DFT results

K3TaO8 (space group I-42m), neutral K vacancy (4-fold site), 24-atom cell; HSE06; theoretical largest spacing between adjacent energy levels near the Fermi level 4.718 eV; theoretical HOMO-LUMO gap 0.000 eV; net spin magnetisation per cell 1 Bohr magnetons; largest atomic spin magnetic moment 0.105 Bohr magnetons
2H-aluminum nitride, point defect H_i[0], periodic cell with 48 atoms; HSE06@PBE; theoretical largest spacing between adjacent energy levels near the Fermi level 3.873 eV; theoretical HOMO-LUMO gap 1.190 eV; net spin magnetisation per cell 1 Bohr magnetons; largest atomic spin magnetic moment 0.133 Bohr magnetons; vs observed: undoped AlN (wurtzite, P63mc): band gap 6.0 eV (300 K)
CuPt-ordered AlGaAs2 (space group R3m), point defect Te_As (next to 3 Al and 1 Ga), 1 out of 14; LDA; theoretical largest spacing between adjacent energy levels near the Fermi level 0.744 eV; theoretical HOMO-LUMO gap 0.000 eV
Sb6SSe4Te4 (space group Cm), point defect V_Se[0] (3-fold site), periodic cell with 30 atoms; HSE06@PBE; theoretical largest spacing between adjacent energy levels near the Fermi level 0.822 eV; theoretical HOMO-LUMO gap 0.822 eV
GeBiSbTe4 (space group R3m), point defect Ge_i[0], periodic cell with 28 atoms; r2SCAN+rVV10; theoretical largest spacing between adjacent energy levels near the Fermi level 0.329 eV; theoretical HOMO-LUMO gap 0.000 eV; vs observed: undoped GeBiSbTe4 (trigonal, R-3m): band gap 0.2 eV
Zr3HfO8 (space group I-42m), point defect V_Zr[0] (site 1 of 2), periodic cell with 24 atoms; HSE06 (remark: doubtful); theoretical largest spacing between adjacent energy levels near the Fermi level 3.204 eV; theoretical HOMO-LUMO gap 1.496 eV; net spin magnetisation per cell 0.000 Bohr magnetons; largest atomic spin magnetic moment 0.694 Bohr magnetons
Ge3Si3N8 (space group C2), point defect Cu_i[0], periodic cell with 28 atoms; PBE; theoretical largest spacing between adjacent energy levels near the Fermi level 1.669 eV; theoretical HOMO-LUMO gap 0.000 eV
zinc-blende silicon carbide; r²SCAN; theoretical largest spacing between adjacent energy levels near the Fermi level 1.748 eV; theoretical HOMO-LUMO gap 1.748 eV; vs observed: band gap 2.36 eV (3C, 298 K)
ringwoodite (magnesium orthosilicate), point defect Ag_Mg, 1 out of 16; r2SCANh; theoretical largest spacing between adjacent energy levels near the Fermi level 4.235 eV; theoretical HOMO-LUMO gap 0.000 eV; net spin magnetisation per cell 1 Bohr magnetons; largest atomic spin magnetic moment 0.411 Bohr magnetons; vs observed: undoped Mg2SiO4 (forsterite, Pnma): band gap 8.8 eV (298 K, approximate value)
Zn3Mg2O5 (space group R3m); HSE06; theoretical largest spacing between adjacent energy levels near the Fermi level 2.869 eV; theoretical HOMO-LUMO gap 2.869 eV; vs observed: Zn0.6Mg0.4O (alloy, wurtzite, P63mc): optical gap 4.35 eV (film, 298 K, approximate, excitonic absorption edge, barrier layers, optical transmittance)
SnSi3C4 (space group P3m1), point defect Sn_Si[0] (site 1 of 3), periodic cell with 32 atoms; HSE06@PBE; theoretical largest spacing between adjacent energy levels near the Fermi level 1.916 eV; theoretical HOMO-LUMO gap 1.916 eV
AlInMgO4 (space group R3m), point defect Ti_Al, 1 out of 4; PBEsol; theoretical largest spacing between adjacent energy levels near the Fermi level 2.582 eV; theoretical HOMO-LUMO gap 0.000 eV
GeSc2Sb2Te7 (space group P3m1), As substituting for Te (site 3 of 7), 1 in 21; rVV10; theoretical largest spacing between adjacent energy levels near the Fermi level 0.315 eV; theoretical HOMO-LUMO gap 0.000 eV
ZnMg3S2Te2 (space group Cmm2); PBE0@PBE; theoretical largest spacing between adjacent energy levels near the Fermi level 2.986 eV; theoretical HOMO-LUMO gap 2.986 eV
zinc-blende aluminum arsenide (space group F-43m), point defect V_As[0], periodic cell with 54 atoms; HSE06; theoretical largest spacing between adjacent energy levels near the Fermi level 0.983 eV; theoretical HOMO-LUMO gap 0.000 eV; net spin magnetisation per cell 1 Bohr magnetons; largest atomic spin magnetic moment 0.050 Bohr magnetons; vs observed: undoped AlAs (cubic, F-43m): band gap 2.16 eV (indirect)
Al3GaN4 (space group P3m1); PBE0; theoretical largest spacing between adjacent energy levels near the Fermi level 5.661 eV; theoretical HOMO-LUMO gap 5.661 eV; vs observed: Al0.75Ga0.25N (alloy, wurtzite, P63mc): band gap 5.25 eV (film, 300 K, deep-UV photoluminescence)
AlInN2 (space group I-42d), point defect Al_In[0], periodic cell with 32 atoms; HSE06@PBE; theoretical largest spacing between adjacent energy levels near the Fermi level 2.770 eV; theoretical HOMO-LUMO gap 2.770 eV; vs observed: Al0.5In0.5N (alloy, wurtzite, P63mc): optical gap 2.56 eV (film, sputtered on sapphire, degenerate n-type 10^20-10^21 cm-3, Burstein-Moss shifted)
Al4SbAs3 (space group P-42m), point defect V_As[0] (site 1 of 2), biaxially strained by +1.5% in the (001) plane, cell of 64 atoms; HSE06; theoretical largest spacing between adjacent energy levels near the Fermi level 0.332 eV; largest atomic spin magnetic moment 0.029 Bohr magnetons
Ca3GeO (space group Imma), point defect Bi_Ge, 1 out of 6; r²SCAN; theoretical largest spacing between adjacent energy levels near the Fermi level 0.378 eV; theoretical HOMO-LUMO gap 0.000 eV; vs observed: Ca3GeO (Imma): optical gap 0.8 eV (from a Tauc plot for a direct gap, at room temperature, by diffuse reflectance, on a pressed powder)
In3Sc2YN6 (space group Cm); PBE; theoretical largest spacing between adjacent energy levels near the Fermi level 1.423 eV; theoretical HOMO-LUMO gap 1.423 eV
TeSe5 (space group P1), point defect V_Se[0] (site 5 of 5), periodic cell with 30 atoms; PBE (remark: doubtful); theoretical largest spacing between adjacent energy levels near the Fermi level 0.240 eV; theoretical HOMO-LUMO gap 0.000 eV
Li4AgCl5 (space group R-3m), Hg substituting for Li (site 2 of 2), 1 in 12; mBJ; theoretical largest spacing between adjacent energy levels near the Fermi level 1.990 eV; theoretical HOMO-LUMO gap 0.051 eV
Mo3WS6Se2 (space group P-6m2), point defect W_Mo[0] (site 1 of 2), periodic cell with 36 atoms; PBE+D3(BJ); theoretical largest spacing between adjacent energy levels near the Fermi level 0.786 eV; theoretical HOMO-LUMO gap 0.786 eV
Bi2MnTe4 (space group R-3m), point defect Cl_Te (next to 3 Mn), 1 out of 16; LDA (remark: doubtful: the moment doesn't fit the electron count, so bands are partly filled on this k-mesh); theoretical largest spacing between adjacent energy levels near the Fermi level 0.283 eV; theoretical HOMO-LUMO gap 0.000 eV; vs observed: undoped Bi2MnTe4 (R-3m): band gap 0.17 eV (single crystal, 30 K, infrared interband onset)
WMoS2Te2 (space group P-6m2), neutral H interstitial, 24-atom cell; rev-vdW-DF2; theoretical largest spacing between adjacent energy levels near the Fermi level 0.365 eV; theoretical HOMO-LUMO gap 0.000 eV
ε-indium monoselenide, point defect V_Se[0] (site 2 of 2), periodic cell with 32 atoms; HSE06@PBE; theoretical largest spacing between adjacent energy levels near the Fermi level 0.719 eV; theoretical HOMO-LUMO gap 0.719 eV; vs observed: undoped InSe (P-6m2): band gap 1.31 eV (4 K, near-band-edge photoluminescence peak)
GeSi4 (space group Imma); HSE06@PBE; theoretical largest spacing between adjacent energy levels near the Fermi level 1.000 eV; theoretical HOMO-LUMO gap 1.000 eV; vs observed: Si0.8Ge0.2 (alloy, amorphous): optical gap 1.62 eV (film, hydrogenated (a-Si1-xGex:H), glow discharge)
In2CuLiSe4 (space group I-4), point defect V_Se[0], periodic cell with 32 atoms; r2SCAN+D3(BJ)-ATM; theoretical largest spacing between adjacent energy levels near the Fermi level 0.873 eV; theoretical HOMO-LUMO gap 0.873 eV; vs observed: undoped In2CuLiSe4 (alloy, I-42d): band gap 1.5 eV
ScMgSe2I (space group I-4m2), point defect Mn_Sc, 1 out of 5; HSEsol; theoretical largest spacing between adjacent energy levels near the Fermi level 2.157 eV; net spin magnetisation per cell 4 Bohr magnetons; largest atomic spin magnetic moment 4.342 Bohr magnetons
Y3ScIn4Al4N12 (space group P3m1), S substituting for N (site 4 of 6), 1 in 12; LAK; theoretical largest spacing between adjacent energy levels near the Fermi level 1.986 eV; theoretical HOMO-LUMO gap 0.000 eV
BiSbSe2Br2 (space group P21/m), point defect S_Se (next to 3 Sb), 1 out of 8; HSE06@PBE; theoretical largest spacing between adjacent energy levels near the Fermi level 1.884 eV; theoretical HOMO-LUMO gap 1.884 eV
2H-WS2 (space group P63/mmc), neutral S vacancy, 24-atom cell; HSE06@PBE; theoretical largest spacing between adjacent energy levels near the Fermi level 0.943 eV; theoretical HOMO-LUMO gap 0.943 eV; vs observed: WS2 (layered van der Waals crystal, P63/mmc): band gap 1.4 eV (300 K, ionic liquid-gated ambipolar transistor transfer curves)